First-principles data

* Heusler Co2MnSn: revPBE+D3 magnetization M 1.25 μ_B/atom [experiment: saturation moment per atom 1.24 μB (low temperature compared to Tc, SQUID magnetometry)]
* Ni3V2O8 [Cmce]: LAK magnetization M 0.15 μ_B/atom
* K3NaSn3Se8 [P4/nbm], on the r2SCAN+rVV10 structure: r²SCAN+rVV10 with independent particles and HSE06's gap, where absorption reaches 1 per μm calculated optical gap 2.50 eV [experiment: K3NaSn3Se8 (tetragonal): band gap 2.2 eV]
* BaYb2CuO5 [Pnma]: revPBE+D3 a-axis lattice constant 12.046 Å, length of lattice vector b 5.604 Å, c 7.133 Å [experiment: a = 12.065, b = 5.615, c = 7.057 Å (diffraction, on the paper's own axes)]